DFT results

## TaCr5N6 (space group P-6m2), at 6 GPa
PBE results
density of states within about 0.4 eV of the Fermi energy: 0.657 states/eV per atom

## NbWSi4 (space group P21/m), +1.2% biaxial strain in the (001) plane
PBEsol results
density of states within about 0.4 eV of the Fermi energy: 0.263 states/eV per atom
energy difference ΔE with respect to the unstrained lattice: 6.252 meV atom⁻¹
half-trace of the in-plane stress tensor (compression negative): 6.049 GPa

## CSiSnTa (space group P3m1)
optB86b-vdW results
density of states within about 0.4 eV of the Fermi energy: 0.570 states/eV per atom

## IrPt7Si8 (iridium platinum silicide) (space group Pm), +3% biaxial strain parallel to (100), zero out-of-plane strain
r2SCAN results
density of states within about 0.4 eV of the Fermi energy: 0.253 states/eV per atom
energy difference ΔE with respect to the unstrained lattice: 35.24 meV atom⁻¹
half-trace of the in-plane stress tensor (compression negative): 11.49 GPa

## ZrMoN2 (zirconium molybdenum nitride) (space group P-6)
PW91 results
density of states within about 0.4 eV of the Fermi energy: 0.213 states/eV per atom

## Ru-Co-Ni-Al compound Ru4CoNiAl6 (space group Cmmm)
PBEsol results
remark: doubtful
density of states within about 0.4 eV of the Fermi energy: 0.520 states/eV per atom
spin polarisation in the vicinity of the Fermi level: -11.58 %

## GdErV2O8 (gadolinium erbium vanadium oxide) (space group I-4m2)
r2SCAN results
density of states within about 0.4 eV of the Fermi energy: 0.235 states/eV per atom
spin polarisation in the vicinity of the Fermi level: -100 %
largest single-site spin moment (m_max): 6.881 Bohr magnetons

## MnNPV (space group Cc), +1.6% biaxial strain parallel to (001), zero out-of-plane strain
PBEsol results
remark: doubtful: the average over energy may be far from the value at the Fermi level itself, and can even change the other way
density of states within about 0.4 eV of the Fermi energy: 0.813 states/eV per atom

## TaW3Si8 (tantalum tungsten silicide) (space group I4/mmm)
PBE results
density of states within about 0.4 eV of the Fermi energy: 0.229 states/eV per atom
shear modulus (VRH average): 163.4 GPa
Young's modulus E in the Hill approximation: 388.5 GPa
second-order elastic constant C11: 448.7 GPa
second-order elastic constant C12: 54.05 GPa
second-order elastic constant C13: 94.54 GPa

## FeO12Pb4RuTa2 (space group I4/mmm)
r2SCAN results
density of states within about 0.4 eV of the Fermi energy: 0.131 states/eV per atom
spin polarisation in the vicinity of the Fermi level: -95.88 %
largest single-site spin moment (m_max): 3.728 Bohr magnetons

## Gd2EuO3 (gadolinium europium oxide) (space group Imm2), +1.5% uniaxial strain parallel to [100]
PBE results
density of states within about 0.4 eV of the Fermi energy: 0.672 states/eV per atom
largest single-site spin moment (m_max): 6.588 Bohr magnetons
energy difference ΔE with respect to the unstrained lattice: 1.351 meV atom⁻¹
uniaxial tensile stress (negative in compression): 1.489 GPa

## Mo3ReS5Se3 (space group Pm), +1.5% biaxial strain in the (001) plane, other dimensions held
PBE results
density of states within about 0.4 eV of the Fermi energy: 0.287 states/eV per atom

## TaNbS4 (space group P-3m1)
r2SCAN+D3(BJ) results
remark: doubtful
density of states within about 0.4 eV of the Fermi energy: 0.623 states/eV per atom

## CN2NbTa2 (space group Imm2), +2% (001) biaxial strain
vdW-DF-C09 results
density of states within about 0.4 eV of the Fermi energy: 0.248 states/eV per atom

## KLiMn3Se6 (potassium lithium manganese selenide) (space group C2), P = 12 GPa
PBEsol results
density of states within about 0.4 eV of the Fermi energy: 0.550 states/eV per atom
spin polarisation in the vicinity of the Fermi level: -21.78 %

## iron digermanide (space group Fmmm), -2% (110) biaxial strain
PBE results
remark: doubtful: the run may have ended in a false, metastable or unconverged electronic or spin state
density of states within about 0.4 eV of the Fermi energy: 0.432 states/eV per atom
largest single-site spin moment (m_max): 1.255 Bohr magnetons
experiment: unstrained FeGe2 (I4/mcm): ordered moment 1.2 μB (for Fe)

## Ba3TaTi2O9 (barium tantalum titanium oxide) (space group Cmmm), -1% uniaxial strain parallel to [001]
PBEsol results
remark: doubtful
density of states within about 0.4 eV of the Fermi energy: 0.189 states/eV per atom

## RuIrO4 (space group P-421m), +1.5% biaxial strain in the (110) plane
r2SCAN+rVV10 results
density of states within about 0.4 eV of the Fermi energy: 0.471 states/eV per atom

## covellite CuS (space group P63/mmc), +2.4% uniaxial strain along [0001]
revPBE results
density of states within about 0.4 eV of the Fermi energy: 0.346 states/eV per atom
energy difference ΔE with respect to the unstrained lattice: 4.275 meV atom⁻¹
uniaxial tensile stress (negative in compression): 3.047 GPa

## CSi3 (space group P3m1)
PBEsol results
density of states within about 0.4 eV of the Fermi energy: 0.223 states/eV per atom

## TiTa2NbO8 (titanium tantalum niobium oxide) (space group Cmmm), P = 4 GPa
r2SCAN results
density of states within about 0.4 eV of the Fermi energy: 0.513 states/eV per atom

## ordered Hf0.5Zr0.5N (space group Pmmn)
PBEsol results
density of states within about 0.4 eV of the Fermi energy: 0.252 states/eV per atom
total energy with respect to the C2/m-ordered phase: -2.075 meV atom⁻¹

## rock-salt VO (space group Fm-3m), -1.5% biaxial strain in the (110) plane
PBEsol results
density of states within about 0.4 eV of the Fermi energy: 0.641 states/eV per atom
largest single-site spin moment (m_max): 1.769 Bohr magnetons
energy difference ΔE with respect to the unstrained lattice: 1.964 meV atom⁻¹
half-trace of the in-plane stress tensor (compression negative): -2.481 GPa

## EuRu4P12 (space group Im-3)
PBE+U results
remark: doubtful
density of states within about 0.4 eV of the Fermi energy: 0.270 states/eV per atom
spin polarisation in the vicinity of the Fermi level: 3.10 %